crystal & space group & case & method & remark & result & experimental value \\
\hline
cesium tetrathiomolybdate (111) surface & No. 62 & - & r²SCAN+rVV10 & - & surface formation energy 0.26 J m-2 & - \\
Th5AsS4 & No. 71 & - & r²SCAN & - & mass density 9.36 g/cm3; ΔE vs. competing phases 9 meV atom⁻¹; cohesive energy 6.38 eV per atom; DOS(EF) 0.62 per eV per atom & - \\
Zr2ZnIn3 (130) surface & No. 65 & - & r²SCAN & - & surface formation energy 1.37 J m-2 & - \\
CaRh6Ge3Sb & No. 187 & - & r²SCAN & - & average volume per atom 16.2 Å3/atom & - \\
Mn2GeI6 & P-31m & - & r²SCAN+U+rVV10 & - & mass density 5.04 g/cm3; ΔE vs. competing phases 0 meV atom⁻¹ & - \\
C6O3N6 (101) surface & No. 4 & - & r²SCAN+D4 & - & surface formation energy 0.16 J m-2 & - \\
Cu13Ga2 & No. 2 & - & r²SCAN & - & magnetic moment per atom 0.00 μ_B/atom & - \\
BaRh2Cu & No. 166 & - & r²SCAN & - & average volume per atom 18.8 Å3/atom & - \\
Ni4Pt5 (310) surface & No. 12 & - & r²SCAN & - & electron work function 5.15 eV & - \\
silver chromium diselenide & No. 160 & - & r²SCAN+rVV10 & - & shear modulus 25 GPa; Young's modulus E 68 GPa & - \\
layered perovskite distrontium ruthenate & - & - & r²SCAN & - & average volume per atom 13.7 Å3/atom & volume = 13.60 Å³/atom (diffraction) \\
Au2RuSn & No. 123 & - & r²SCAN & - & magnetic moment per atom 0.00 μ_B/atom & - \\
Ti5Sn & No. 65 & temperature: 300 & Boltzmann equation in PET-OMat, on a structure that the potential relaxed and DFT didn't & - & mean frequency-normalised phonon linewidth at 300 K from MLIP-based Boltzmann transport 1.80 %; relative coherence contribution to the lattice thermal conductivity at 300 K (BTE, machine-learned potential) 5.00 %; Γ_4ph/Γ_total of heat-carrying modes (300 K, BTE, ML potential) 5.0 %; κ-weighted median phonon MFP (MLIP, BTE, 300 K) 9.4 nm & - \\
TiPdGe & No. 189 & - & r²SCAN & - & bulk modulus B0 163 GPa & - \\
calcium nitride chloride & No. 166 & - & r²SCAN+rVV10 & - & mass density 2.88 g/cm3; ΔE vs. competing phases -143 meV atom⁻¹; cohesive energy 4.53 eV per atom & - \\
Ti4CrGe3 & No. 162 & - & r²SCAN & - & site magnetic moment (max.) 1.75 μ_B; magnetization 0.07 T; absolute spin polarisation at the Fermi level 37 %; energy by which FM order is favored over the best competing order 38 meV per magnetic atom & - \\
ordered AlSb0.125As0.875 & No. 216 & - & r²SCAN & - & bulk modulus B0 72 GPa & - \\
La3BiO6 & P21/m & - & r²SCAN & - & magnetic moment per atom 0.00 μ_B/atom & - \\
Mn6Co5Ga & No. 65 & - & PBEsol+DMFT at 600 K with a fixed double counting & - & magnetic-ion contribution to the states at the poorer edge of the DMFT gap (0 if there is no gap or a wide band sets it) 0.00 %; average long-lived magnetic moment of the Mn atoms from DMFT 3.30 μ_B & - \\
RuNbO4 & No. 109 & face: (1 0 0) & the study of a magnetic slab (r²SCAN) & - & increase in the most magnetic element's local moment at the surface 0.03 μ_B & - \\
Ba4Bi2O & No. 139 & - & r²SCAN+rVV10 & - & theoretical smallest direct gap 0.84 eV & - \\
Mn5Ge & P-1 & - & r²SCAN & - & shear modulus 42 GPa; Young's modulus E 105 GPa & - \\
MgZn2Te3 & Cc & - & r²SCAN & - & average volume per atom 30.3 Å3/atom & - \\
AgFe2AlTe4 & No. 121 & - & HSE & - & theoretical VBM–CBM gap 2.10 eV & - \\
ErCo2B2 & I4/mmm & - & r²SCAN & - & formation enthalpy -0.56 eV per atom & - \\
TmNiSn & No. 62 & - & r²SCAN & 4f moments left out & magnetic moment per atom 0.00 μ_B/atom & - \\
CsGdS4 & No. 125 & - & HSE & - & average volume per atom 26.1 Å3/atom & - \\
Ba3SrSn2O6 & No. 164 & - & HSE & - & theoretical VBM–CBM gap 2.70 eV & - \\
Ca2(O2)Cl2 & No. 12 & - & r²SCAN & - & bulk modulus B0 21 GPa & - \\
Co8Ge & I4/mmm & - & r²SCAN & - & magnetic moment per atom 1.58 μ_B/atom & - \\
Zr2Mn4P3 & Amm2 & - & r²SCAN & - & site magnetic moment (max.) 3.73 μ_B; magnetization 1.13 T; absolute spin polarisation at the Fermi level 26 %; energy by which FM order is favored over the best competing order 25 meV per magnetic atom & - \\
Co9Si4B2 (001) surface & No. 121 & - & r²SCAN & - & surface formation energy 2.14 J m-2 & - \\